{"formula": "Cu3 Mg1 Na2 O6", "sg": "P-1, No. 2", "xc": "r2SCAN meta-GGA", "volume [Å³/atom]": 10.7}
{"formula": "Hg2SiTe4", "sg": "I-42m", "xc": "HSE06 hybrid DFT", "calculated band gap [eV]": 0.46}
{"formula": "SrFeO3", "sg": "R3m", "xc": "r2SCAN meta-GGA", "magnetic moment [μB/atom]": 0.00, "experimental value": "SrFeO3 (Pm-3m): saturation moment per atom = 0.7 μB (in a saturating field, 4 K, pulsed-field magnetization along [111])"}
{"formula": "Cl3 Cu1 Rb1", "sg": "C2/c, No. 15", "xc": "r2SCAN meta-GGA", "density [g/cm³]": 3.27, "energy above competing phases [meV/atom]": -7, "cohesive energy [eV/atom]": 3.08}
{"formula": "Ba1 Fe1 K1 O6 Rh1", "sg": "F-43m, No. 216", "xc": "r²SCAN+U", "volume [Å³/atom]": 12.5}
{"formula": "Cr1 H2 Li3 O2", "sg": "Cmmm, No. 65", "xc": "r2SCAN meta-GGA", "formation energy [eV/atom]": -1.47}
{"formula": "Ba1 Ga2 Se6 Sn1", "sg": "C2/c, No. 15", "xc": "r²SCAN+rVV10", "density [g/cm³]": 5.29, "energy above competing phases [meV/atom]": 91, "cohesive energy [eV/atom]": 3.73, "experimental value": "Ba1 Ga2 Se6 Sn1 (trigonal, R3): density = 5.253 g/cm³ (153 K, calculated from X-ray cell)"}
{"formula": "CsReO3S", "sg": "Pnma", "xc": "r2SCAN meta-GGA", "formation energy [eV/atom]": -1.72}
{"formula": "Ac1 Al1 Pt1", "sg": "P4/nmm, No. 129", "case": "compare: elements", "xc": "GGA-PBE", "volume in PBE [Å³ per atom]": 24.38, "formation energy in PBE [eV per atom]": -0.947}
{"formula": "antiperovskite Co3ZnN", "xc": "r2SCAN meta-GGA", "formation energy [eV/atom]": -0.05}
{"formula": "Mn1 N3 V2", "sg": "P-62m, No. 189", "xc": "r2SCAN meta-GGA", "largest atomic moment [μB]": 2.53, "magnetisation [T]": 0.43, "size of the spin polarisation at Fermi level [%]": 53, "lead of parallel spins over the best other order [meV per magnetic atom]": 62}
{"formula": "LiMoO2", "sg": "F-43m", "xc": "HSE06 hybrid DFT", "calculated least direct gap [eV]": 2.89}
{"formula": "Ca2 O12 Ti5", "sg": "P-1, No. 2", "xc": "DD-r²SCANH", "excess of the least direct gap over the band gap by DD-r2SCANH [eV]": 0.26}
{"formula": "H1 Hf1 V2", "sg": "P63/mmc, No. 194", "xc": "GGA-PBE", "volume [Å³/atom]": 13.1}
{"formula": "Ca1 Ni1 O2", "sg": "Fd-3m, No. 227", "xc": "r²SCAN+U", "formation energy [eV/atom]": -2.20}
{"formula": "Tl2Hg3S4", "sg": "C2/c", "xc": "HSE06 hybrid DFT", "calculated least direct gap [eV]": 1.91}
{"formula": "Bi1 K1 Sr1", "sg": "P4/nmm, No. 129", "case": "start: HSE06", "xc": "GW (G0W0 from HSE06)", "calculated band gap [eV]": 1.73}
{"formula": "Ga1 S2 Tl1", "sg": "I4/mcm, No. 140", "xc": "r²SCAN+rVV10", "density [g/cm³]": 6.01, "energy above competing phases [meV/atom]": 32, "cohesive energy [eV/atom]": 3.61, "experimental value": "Ga1 S2 Tl1 (C2/c): density = 5.72 g/cm³ (single crystal, 293 K)"}
{"formula": "YNb4N5", "sg": "R-3m", "xc": "r2SCAN meta-GGA", "magnetic moment [μB/atom]": 0.00}
{"formula": "Tl3Co4F13", "sg": "I4/mmm", "case": "species: H2O", "xc": "r2SCAN meta-GGA", "energy given off on taking up H2O [eV per molecule]": 0.70, "mass that the first step takes up as H2O [%]": 8.2}
{"formula": "Gd1 P3 Zn3", "sg": "P63/mmc, No. 194", "xc": "r²SCAN+rVV10", "density [g/cm³]": 5.50, "energy above competing phases [meV/atom]": -29, "cohesive energy [eV/atom]": 3.58}
{"formula": "Li5 Mo3 O8", "sg": "R3m, No. 160", "xc": "HSE06 hybrid DFT", "calculated band gap [eV]": 0.61}
{"formula": "Nb4 Os1 Si2 Ta1", "sg": "I4/mcm, No. 140", "xc": "GGA-PBE", "magnetic moment [μB/atom]": 0.00}
{"formula": "C2 N2 Ni1", "sg": "Cmcm, No. 63", "xc": "r²SCAN+rVV10", "calculated least direct gap [eV]": 1.83, "experimental value": "C2 N2 Ni1 (I41/amd): band gap = 2.0 eV (powder, diffuse reflectance edge)"}